DFT results

Formula & Symmetry & Case & Theory & Remark & Result & experiment \\
\hline
HfTi₃ & Cmcm & - & r2SCAN & - & lattice constant a 6.029 Å; lattice constant b 10.43 Å; lattice constant c 4.722 Å; density 7.204 g/cm³; mean distance to the nearest neighbour 2.916 Å; mean distance from Hf to its 12 nearest neighbours 2.989 Å & - \\
SrBiVO5 & P-1 & neutral V vacancy, 32-atom cell & PBEsol & - & net spin moment of the cell 1 μB; largest spin moment on one atom 0.294 μB & - \\
TiSn₂O₄ & P4₂/mbc & As atom occupying an O lattice site (As_O) (next to 1 Sn and 2 Ti), on 1 of 16 sublattice sites & HSE06 & doubtful: a hybrid seldom loses a moment, so this one has probably kept a false state from its start & calculated widest gap near the Fermi level 0.887 eV; calculated gap between filled and empty levels 0.000 eV; net spin moment of the cell 0.000 μB; largest spin moment on one atom 0.000 μB & TiSn2O4 (P42/mbc): optical gap = 1.5 eV (roughly, the onset of the photovoltage, at an unstated temperature, by surface photovoltage spectroscopy, on a powder) \\
BiNiIn & F4̄3m & - & MACE-MPA-0 (machine-learned potential) & without LO-TO splitting & highest zone-center phonon 129 cm-1 & - \\
Fe₃Mn₂Ge₃ & R3̄m & - & rVV10 & doubtful & magnetic moment 0.26 μB/atom & - \\
IrCaO₄ & P2₁/c & - & BEEF-vdW & - & density of states within about 0.4 eV of the Fermi level 0.635 states/eV per atom; spin polarisation near the Fermi level 20.56 %; largest spin moment on one atom 0.473 μB & - \\
Sn3TeSeS4 & - & sheet & PBEsol+D3(BJ) & - & formation energy -0.34 eV/atom & - \\
VNCl₄ & P1̄ & neutral N self-interstitial (Nᵢ), pure-element reservoirs, 36-atom supercell & optB88-vdW & doubtful: it includes the strain energy of another functional's geometry & formation energy 0.86 eV & - \\
Sc2Zn3Si & Fmmm & neutral Si vacancy, 36-atom cell, from the pure elements & PBEsol & - & formation energy 2.43 eV & - \\
CsCl2 & I4/mmm & (110) surface, 10.0 Å film & r2SCAN & - & electron affinity 3.51 eV & - \\
LuSeO3Cl & Pnma & (010) surface, 10.2 Å film & r2SCAN+D4 & - & surface energy 0.57 J/m2 & - \\
SrCaCo4Ga2B2 & C2 & - & r2SCAN & - & mean distance from Ga to its 4 nearest neighbours 2.258 Å; mean distance from B to its 4 nearest neighbours 2.046 Å & - \\
Ba2Zn4Ga3Si & P-4m2 & - & PBEsol & - & density of states within about 0.4 eV of the Fermi level 0.455 states/eV per atom & - \\
Al₃CoNb₂ & P6₃/mmc & (101̄0) slab, 4.4-Å-thick slab & WC & - & magnetic moment 0.10 μB/atom & - \\
AlGa₂CuSr & I4̄m2 & Ge atom occupying a Ga lattice site (Ge_Ga), on 1 of 10 sublattice sites & PBEsol & - & substitution energy -0.28 eV & - \\
TlMoOCl₄ & C2 & - & rVV10 & - & hole mass (harmonic mean over directions) 1.124 m_e; shear modulus (Hill average) 12.23 GPa; Young's modulus (Hill average) 30.82 GPa; largest spin moment on one atom 0.457 μB; Poisson's ratio (Hill average) 0.261 & - \\
Cd₅S₂Se₃ & R3m & (112̄0) slab, 4.2-Å-thick slab & HISS & - & ionization potential 6.70 eV & - \\
L12 Rh₃Ta & Pm3̄m & Re atom occupying a Ta lattice site (Re_Ta), on 1 of 8 sublattice sites & HSE06 & - & density of states within about 0.4 eV of the Fermi level 0.409 states/eV per atom & - \\
Ti & C2/m & - & HSE06 & - & density of states within about 0.4 eV of the Fermi level 0.754 states/eV per atom & - \\
NiSr₂Si₃ & Pmm2 & neutral antisite Si on the Ni sublattice (Si_Ni), 24-site supercell & MS1 & - & density of states within about 0.4 eV of the Fermi level 0.394 states/eV per atom & - \\
Sn₄AuCo₂ & R3̄m & - & PBEsol & - & volume 19.0 Å³/atom & - \\
Rb₂IBrF₂ & Cmcm & - & PBEsol & - & electron effective mass 0.81 m_e & - \\
HfZr3Bi4 & Pmmn & - & r2SCAN+rVV10 & - & density of states within about 0.4 eV of the Fermi level 0.549 states/eV per atom & - \\
CsAuSe2S & C2/c & (001) surface, 10.6 Å film & LDA & doubtful: it includes the strain energy of another functional's geometry & surface energy 0.16 J/m2 & - \\
Al₄Ga₃N₇ & Cm & Zn atom occupying a Ga lattice site (Zn_Ga) (site 1 of 3), on 1 of 6 sublattice sites & r2SCAN+rVV10 & - & substitution energy 2.76 eV & - \\
Pt2CuGa & P4/mmm & Au substituting for Pt, 25% Au & LDA & - & density of states within about 0.4 eV of the Fermi level 0.260 states/eV per atom & - \\
CuPt₇ & Fm3̄m & - & optB86b-vdW & - & density of states within about 0.4 eV of the Fermi level 1.192 states/eV per atom & - \\
Ba₂O & P4/nmm & (100) slab, 7.6-Å-thick slab & r2SCAN & - & mean distance to the nearest neighbour 2.493 Å; distance between the film's outermost nuclei 5.307 Å; shortest distance between two atoms 2.373 Å & - \\
PuB₁₂ & Fm3̄m & (001) slab, 11.1-Å-thick slab & PBEsol & - & density of states within about 0.2 eV of the Fermi level 0.298 states/eV per atom; spin polarisation near the Fermi level 33.25 %; largest spin moment on one atom 4.266 μB & - \\
InCuGa2O4 & C2/m & neutral Cu vacancy, 32-atom cell, from the pure elements & TM & doubtful: it includes the strain energy of another functional's geometry & formation energy 0.33 eV & - \\
PdSmP & P6₃/mmc & - & PBEsol & - & density of states within about 0.4 eV of the Fermi level 2.488 states/eV per atom; spin polarisation near the Fermi level 89.19 %; largest spin moment on one atom 5.462 μB & - \\
AlMoTiN & P6₃mc & W atom occupying a Mo lattice site (W_Mo), on 1 of 8 sublattice sites & PBEsol & - & density of states within about 0.4 eV of the Fermi level 0.578 states/eV per atom & - \\